| formula | symmetry | case | functional | remark | mean atomic volume [A^3/atom] | observed |
|---|---|---|---|---|---|---|
| α-silicon nitride | P31c | ε_[1-100] = +0.5%, uniaxial | MACE-MPA-0+D3(BJ) (machine-learned potential) | - | 10 | unstrained Si3N4 (P31c): volume = 10.49 Å³/atom (diffraction) |
| RuCoPdNi | Pmmm | -3% equibiaxial strain in (001) | PET-OMat-S (machine-learned potential) | - | 12 | - |
| L10 TiGa | - | ε_[001] = +1.2%, uniaxial | DFT-r2SCAN | - | 16 | - |
| PbCaSb4O12 | P-31m | - | PET-MAD-S 1.6 (machine-learned potential) | - | 14 | - |
| MgCr2O4 | Cmc21 | -1% uniaxial strain along [001] | CHGNet 0.3.0 (machine-learned potential) | - | 10 | unstrained MgCr2O4 (Fd-3m): volume = 10.33 Å³/atom (diffraction) |
| TaAs (tantalum arsenide) | P63mc | - | DFT-PBEsol | - | 18 | - |
| Ni4GeSi3 | P21/m | - | DFT-PBEsol | - | 12 | - |
| alpha-strontium disilicide | - | - | PBE+D3(BJ) | - | 23 | volume = 23.26 Å³/atom (diffraction) |
| Co4Cu3 | P3m1 | - | PET-OMat-S (machine-learned potential) | - | 11 | - |
| ZrO2 | P42/nmc | -1% uniaxial strain along [110] | PET-OMat-S (machine-learned potential) | - | 11 | unstrained ZrO2 (P42/nmc): volume = 11.13 Å³/atom (diffraction) |
| Cu2InAlS4 | I-4 | +2% equibiaxial strain in (001) | PBE+D3(BJ) | - | 20 | - |
| Ti2V2Si3Ge | Pmm2 | - | PET-MAD-S 1.6 (machine-learned potential) | - | 14 | - |
| HfZrTi2N4 | Pmmm | +2.4% biaxial strain in the (100) plane | DFT-PBEsol | - | 11 | - |
| In3ScO6 | R32 | - | DFT-PBEsol | - | 12 | - |
| Fe4CoNi2 | R-3m | - | DFT-PBE | - | 12 | - |
| La4Ti3O12 | R-3 | - | DFT-PBEsol | - | 12 | volume = 12.33 Å³/atom (diffraction) |
| YZrSe2 | R-3m | pressure: 6 GPa | DFT-PBE | - | 21 | - |
| PtLiSi | F-43m | +2% equibiaxial strain in (001) | AM05 | - | 16 | - |
| WMo3Se3Te5 | Pm | +3% equibiaxial strain in (001) | PBE+D3(BJ) | - | 23 | - |
| Ba2AuSbS4 | Pmmm | pressure: 1.5 GPa | PET-OMat-S (machine-learned potential) | doubtful: it relaxed to a cell whose proportions differ from the given one's by over 8% | 29 | - |
| TiMo2S3Se3 | P3m1 | - | GFN1-xTB (tight binding) | doubtful: it relaxed to a cell whose proportions differ from the given one's by over 8% | 19 | - |
| WTeO6 | P4/mmm | pressure: 10 GPa | SevenNet-0 (machine-learned potential) | - | 13 | - |
| Zr3Al | Pm-3n | - | DFT-r2SCAN | - | 21 | Zr3Al (Pm-3m): volume = 21.18 Å³/atom (diffraction) |
| Ca2Si (dicalcium silicide) | Fm-3m | - | DFT-PBE | - | 31 | - |
| K10N3I | P-6m2 | - | PW91 | - | 37 | - |
| NbMoC | P4/nmm | - | MACE-MPA-0 (machine-learned potential) | - | 13 | - |
| Cu2ZnSnSe4 (CZTSe) | I-42m | +1.6% equibiaxial strain in (001) | DFT-PBEsol | - | 23 | unstrained Cu2ZnSnSe4 (I-42m): volume = 22.93 Å³/atom (diffraction) |
| B4Ge | R-3m | - | DFT-r2SCAN | - | 10 | - |
| AlCl3 (aluminium chloride) | C2/m | +0.75% equibiaxial strain in (001) | MACE-MPA-0+D3(BJ) (machine-learned potential) | - | 23 | unstrained AlCl3 (C2/m): volume = 22.09 Å³/atom (diffraction) |
| HgZnSeTe | P3m1 | - | DFT-PBEsol | - | 28 | - |
| Ru2Rh | Immm | - | SevenNet-l3i5 (machine-learned potential) | - | 14 | - |
| MgCdZnO3 | Cm | - | SevenNet-l3i5 (machine-learned potential) | - | 14 | - |